Calculated properties

r2SCAN+D3(BJ) run on Mg2AsI (space group R3m) finished: calculated energy band gap = 1.3 eV
vdW-DF-cx run on NbHfSTe3 (space group #156) finished: calculated energy band gap = 0.0 eV
HSE06@PBE run on CdCl2 (space group R-3m) finished: calculated energy band gap = 4.7 eV [lab value: band gap = 6.4 eV (single crystal, near-normal-incidence reflectance)]
r2SCAN+SOC run on CdCu3O4 (space group Pm), at 5 GPa finished: calculated energy band gap = 0.0 eV